DFT results

PET-MAD-S 1.6 (machine-learned potential) run on 2H-silicon carbide, biaxial ε∥ = +2.4%, (101̄0) plane finished: volume = 10.8 Å³ per atom [observed: unstrained SiC (P63mc): volume = 10.34 Å³/atom (diffraction)]
GGA-PBEsol run on Ga₅AlP₅Sb (P3m1) finished: volume = 21.4 Å³ per atom